With DFT (r2SCAN), we obtain for Ca2Ni6SnC (space group R-3m) (-1.2% biaxial strain in the (0001) plane) a mean atomic volume of 14.8 Å3/atom. With HSE03, we obtain for Al4Ba2Ga3Ge (space group P-4m2) a mean atomic volume of 22.9 Å3/atom. Calculations on MoS6SnTa (space group P3m1) (pressure: 1.5 GPa) with r2SCAN+rVV10 yield a mean atomic volume of 19.4 Å3/atom. Calculations on LiO6OsSc2 (space group P21/c) with DFT (r2SCAN) yield a mean atomic volume of 10.6 Å3/atom. With EAM (force field), we obtain for Co7CuNi2 (space group P3m1) (pressure: 4 GPa) a mean atomic volume of 10.9 Å3/atom. With DFT (r2SCAN), we obtain for Al2CaTe4 (space group I422) (+1% equibiaxial strain in (110)) a mean atomic volume of 32.6 Å3/atom. Calculations on Cu2HgS2SnTe2 (space group C2) with DFT (r2SCAN) yield a mean atomic volume of 25.5 Å3/atom. With MACE-MPA-0 (machine-learned potential), we obtain for BaFeLaO6Ta (space group I-4) a mean atomic volume of 14.0 Å3/atom. When C7H6ClN3O4S2 (P1) is measured, the volume is 11.34 Å³/atom (130 K, diffraction). Calculations on chlorothiazide form I (C7H6ClN3O4S2) with PET-OMAD-S+D3(BJ) (machine-learned potential) yield a mean atomic volume of 11.0 Å3/atom. With DFT-PBEsol, we obtain for MgMn4Se2Te3 (space group I-4m2) (spins alternating (110) planes) a mean atomic volume of 27.1 Å3/atom. With DFT (r2SCAN), we obtain for Ag2Ni (space group P-3m1) a mean atomic volume of 15.0 Å3/atom. With r2SCAN0+SOC, we obtain for BrClO6Tl2 (space group R3m) (remark: doubtful: it relaxed to a cell whose proportions differ from the given one's by over 8%) a mean atomic volume of 17.5 Å3/atom. In experiments on Mn3Si (Fm-3m), the volume is 11.67 Å³/atom (diffraction). Calculations on Mn3Si (space group Pm-3m) with DFT (LDA) yield a mean atomic volume of 10.8 Å3/atom. With LAK, we obtain for CuTiZr2 (space group P4mm) a mean atomic volume of 19.7 Å3/atom. With GFN1-xTB (tight binding), we obtain for Al2Ga2InP5 (space group C222) a mean atomic volume of 22.6 Å3/atom. With DFT-PBEsol, we obtain for Mo15Ru (space group Pm-3m) a mean atomic volume of 15.2 Å3/atom.